When Nb_Ta× (site 1 of 2) in N6 Nb1 Ta2 V3 (P-6, hexagonal) (periodic cell with 36 atoms) is calculated with r2SCAN meta-GGA, the mean density of states in a window of roughly ±0.4 eV centred on EF is 0.246 states/eV per atom.
We ran r2SCAN+D3(BJ) on Sb substituting for Si in orthorhombic SiSe2 (Ibam) (1 in 16) and found that its cell parameter a is 5.965 Å, its unit-cell parameter b is 9.688 Å, its lattice parameter c is 5.914 Å, its mean dopant-site bond length (CN = 4) is 2.615 Å and its lattice volume change on a per-atom basis is 1.232 %.
When Al_Ga in Bi4 Ga1 In3 (P-43m, cubic) (substitution level 1/4) is calculated with r2SCAN+SOC (remark: doubtful: it includes the strain energy of another functional's geometry), the ΔE_sub is 0.07 eV.
We ran DFT (PBEsol) on the (100) surface of LaNiSiN (P4/nmm) (5.7 Å film) and found that its mean density of states in a window of roughly ±0.2 eV centred on EF is 0.470 states/eV per atom.
We ran DFT-LDA on N2 P1 U2 (P-3m1, trigonal) and found that its total magnetic moment per atom is 0.19 μB/atom.
We ran HSE06 hybrid DFT on the (100) face of B2 C2 Sr1 (P4/mbm, tetragonal) (8.1 Å thick film) and found that its calculated band-gap energy is 1.38 eV.
We ran MS-PBEl on Sc6 Si1 Zn5 (Cmmm, orthorhombic) and found that its calculated band-gap energy is 0.00 eV.
We ran r2SCAN meta-GGA on the (010) face of Cd1 Pb1 Sn2 Te4 (C2/m, monoclinic) (6.6 Å thick film) and found that its surface formation energy is 0.35 J/m².
When the (11-20) face of Ac1 O6 Sc1 Te1 (P312, trigonal) (8.0 Å thick film) is calculated with EV93, the electron affinity is 3.49 eV.
When the (010) face of Ge6 Mo2 W1 (Immm, orthorhombic) (16.4 Å thick film) is calculated with r2SCAN meta-GGA, the surface formation energy is 1.60 J/m².
We ran r2SCAN+rVV10 on V_Zr× in B1 Co6 Zr2 (Fm-3m, cubic) (relative to the pure elements, supercell of 36 atoms) (remark: doubtful: it includes the strain energy of another functional's geometry) and found that its formation enthalpy is 4.91 eV.
When the (101) face of Ni1 Pd4 (I4/mmm, tetragonal) (8.1 Å thick film) is calculated with DFT (PBEsol) (remark: doubtful: two programs disagree under PBEsol), the total magnetic moment per atom is 0.45 μB/atom.
When the (010) face of Cu1 La1 Ni1 Y1 (Amm2, orthorhombic) (7.5 Å thick film) is calculated with TASK, the mean density of states in a window of roughly ±0.2 eV centred on EF is 0.548 states/eV per atom.
In experiments on bulk TaNO (C2/m), the smallest direct gap is 2.59 eV (powder, optical). We ran r2SCAN+rVV10 on the (110) surface of TaNO (I41md) (9.7 Å film) and found that its calculated direct band gap is 2.426 eV.
We ran WC on Ce1 Sc1 Si1 (I4/mmm, tetragonal) and found that its total magnetic moment per atom is 0.35 μB/atom.
When Fe1 P1 Zr1 (Pnma, orthorhombic) is calculated with r2SCAN meta-GGA, the B0 is 211 GPa.
We ran r2SCAN meta-GGA on the (0001) face of Hf3 Mg3 Zr1 (P6₃/m, hexagonal) (9.9 Å thick film) and found that its E_vac − EF is 4.08 eV.
When a 2D slab of alpha-RuI₃ (R-3, rhombohedral) (3L) is calculated with DFT-LDA, the E_vac − EF is 5.44 eV.
We ran r2SCAN meta-GGA on a Rb atom occupying a K lattice site in a sheet of KOsOCl4 (1 out of 4) (remark: doubtful) and found that its total magnetic moment per cell is 2.673 Bohr magnetons.
When the (110) surface of Mg4Ag5Bi (P4/mmm) (7.1 Å film) is calculated with PET-OMat-S (machine-learned potential), the surface formation energy is 0.64 J/m².
We ran DFT (PBEsol) on Zr_Pd× (next to 8 Pd and 4 Sc) in Pd6 Sc1 Zr1 (P4/mmm, tetragonal) (periodic cell with 32 atoms) (remark: doubtful) and found that its mean density of states in a window of roughly ±0.4 eV centred on EF is 0.375 states/eV per atom.
When the (10-10) face of Ni1 Pd5 (R32, rhombohedral) (4.0 Å thick film) is calculated with r2SCAN meta-GGA, the mean nearest-neighbour (NN) spacing is 2.538 Å, the slab thickness d between the centres of the outermost atoms is 2.751 Å and the closest atom–atom distance is 2.386 Å.
When Cd4 Ge3 Pt4 Si1 (Pm, monoclinic) is calculated with WC (remark: doubtful: it includes the strain energy of another functional's geometry), the ΔH_mix relative to CdPtSi (Pnma) and CdPtGe (Pnma) is -1.050 meV/atom.
We ran DFT (PBEsol) on Rh2PdSi2 (P4/mbm) and found that its atomic volume is 13.2 Å³ per atom.